First-principles data

Q: What does Stillinger-Weber (force field) give for HgCd₄Te₅ (Imm2)?
A: The lowest ω_opt(Γ) (< 0 if imaginary) is 39.80 cm^-1.

Q: What does optB86b-vdW give for AgCuIn (I4mm)?
A: The E_f is 0.05 eV per atom.

Task: estimate the r²SCAN result for In₄NAs₂Bi (I4̄).
Answer: average volume per atom 26.6 Å³/atom

Task: estimate the GGA-PBEsol result for GePb3C3Sn (Amm2).
Answer: Debye temperature ΘD from the average sound velocity 232.9 K

Task: estimate the GGA-PBEsol result for MgPo (F4̄3m) (remark: doubtful).
Answer: direction-averaged optical dielectric constant 7.173 and mean long-wavelength refractive index 2.678

Q: What does r²SCAN give for Al₂Ta (P6/mmm) (at the lattice parameters of ZrAl₂) (remark: without LO-TO splitting)?
A: The highest optical phonon frequency at Γ is 402 cm^-1.

Q: What does GGA-PBEsol give for Al₂ScSr (Amm2)?
A: The mass per unit volume is 3.142 g cm⁻³, the mean NN distance is 2.874 angstrom, the a-axis lattice constant is 4.445 angstrom, the lattice parameter b is 3.534 angstrom, the cell length c is 12.55 angstrom and the average of the 6 shortest interatomic distances from the Sc site is 2.945 angstrom.

Q: What does HSE give for Pd₂ZrCa (P4/mmm)?
A: The C44 is 23.18 GPa, the ν_VRH is 0.322, the polycrystalline longitudinal sound velocity is 4.244 km/s, the polycrystalline shear wave velocity is 2.175 km/s and the Debye temperature ΘD from the average sound velocity is 263.7 K.

Task: estimate the SevenNet-l3i5 (machine-learned potential) result for CrNb₅ (Cmmm).
Answer: modulus of rigidity (Hill average) 18.60 GPa, E_Hill 53.84 GPa, ν_VRH 0.448, polycrystalline longitudinal sound velocity 4.891 km/s, polycrystalline shear wave velocity 1.508 km/s and Debye temperature ΘD from the average sound velocity 197.1 K

Task: estimate the Stillinger-Weber (force field) result for ZnCd₂S₂Te (P3m1).
Answer: lowest ω_opt(Γ) (< 0 if imaginary) 61.76 cm^-1

Task: estimate the MS-PBEl result for InGa4As2Sb3 (R3m) (+1.5% uniaxial strain along [0001]).
Answer: electronic density of states near the Fermi level (within about 0.2 eV) 0.026 states/eV per atom

Q: What does HSE give for Hg₃CdSb₄As₄ (R3m) (remark: doubtful: it includes the strain energy of another functional's geometry)?
A: The E_f is 0.11 eV per atom.

Task: estimate the MS-PBEl result for Heusler InCu₂Sc ((001) plane strained biaxially by -2%).
Answer: average volume per atom 15.9 Å³/atom
In the lab, unstrained InCu2Sc (Fm-3m) shows a volume of 16.09 Å³/atom (diffraction).

Q: What does HSE give for TiZr2Pt (Ama2) (on the lattice of TiNb2Pt)?
A: The electronic density of states near the Fermi level (within about 0.2 eV) is 0.695 states/eV per atom.

Q: What does HSE give for Ni₆CuNb (Cmmm)?
A: The average volume per atom is 11.4 Å³/atom.

Task: estimate the r²SCAN result for Ag₄HfMg (Cmmm).
Answer: electronic density of states near the Fermi level (within about 0.4 eV) 0.365 states/eV per atom and highest Γ-point phonon frequency of the simulation cell 234.2 cm^-1

Task: estimate the r²SCAN result for PdCu₅V₂ (C222) (remark: not the ground state).
Answer: E_f 0.05 eV per atom

Q: What does r²SCAN give for Zn₃Be₂Se₅ (R3m)?
A: The average volume per atom is 20.5 Å³/atom.

Q: What does GGA-PBEsol give for Ni₂CuPt₆Co₃ (C2/m)?
A: The average volume per atom is 13.1 Å³/atom.

Q: What does GGA-PBEsol give for Ba2La2Cu2S4TeSe (Amm2)?
A: The E_f is -1.65 eV per atom.

Task: estimate the GGA-PBEsol result for rhombohedral KNbO3 (R3m) (-0.5% biaxial strain in the (10-10) plane).
Answer: average volume per atom 12.8 Å³/atom
When unstrained KNbO3 (P4mm) is measured, the volume is 12.98 Å³/atom (diffraction).

Task: estimate the r²SCAN result for Au₂TiNb₂ (I4/mmm).
Answer: product of resistivity and electron mean free path along the c direction 20.91 10⁻¹⁶ Ω m²

Q: What does GGA-PBEsol give for Ga₁₂Ru₃Fe (Amm2) (remark: without LO-TO splitting)?
A: The highest optical phonon frequency at Γ is 328 cm^-1.

Task: estimate the rev-vdW-DF2 result for InNb₂Hf₂ (I4/mmm).
Answer: average volume per atom 20.3 Å³/atom

Q: What does r²SCAN give for Ni3In2Se2 (R-3m) (-0.75% biaxial strain in the (11-20) plane) (remark: without LO-TO splitting)?
A: The highest optical phonon frequency at Γ is 338 cm^-1.

Task: estimate the r²SCAN result for Ir₄CaSrGe₄ (Cmmm) ((001) plane strained biaxially by +0.5%).
Answer: electronic density of states near the Fermi level (within about 0.2 eV) 0.251 states/eV per atom, E(ε) − E(0) 0.718 meV per atom and average in-plane normal stress (+ tensile, − compressive) 1.235 GPa

Q: What does PET-OMat-S (machine-learned potential) give for SiSe₂ (I4̄2d) ((001) plane strained biaxially by +1.2%)?
A: The average volume per atom is 28.1 Å³/atom.
Measurements on unstrained SiSe2 (Ibam) find a volume of 28.28 Å³/atom (diffraction).

Q: What does GGA-PBEsol give for HfCu2 (P6/mmm)?
A: The E_f is -0.16 eV per atom.

Task: estimate the HSE result for AgCuFr₂O₄ (Amm2) (uniaxial strain ∥ [100]: +3%, transverse dimensions constant).
Answer: lowest ω_opt(Γ) (< 0 if imaginary) 36.39 cm^-1

Task: estimate the evGW0@PBEsol result for AlGaIn₂P₄ (R3m).
Answer: calculated smallest direct gap 1.811 eV

Task: estimate the HSE result for AlAg₂BSe₄ (I4̄).
Answer: effective mass of electrons 0.16 mₑ

Q: What does WC give for AlCuPdIr (F4̄3m) (under uniaxial strain of -0.5% in the [110] direction)?
A: The calculated band-gap energy is 0.00 eV.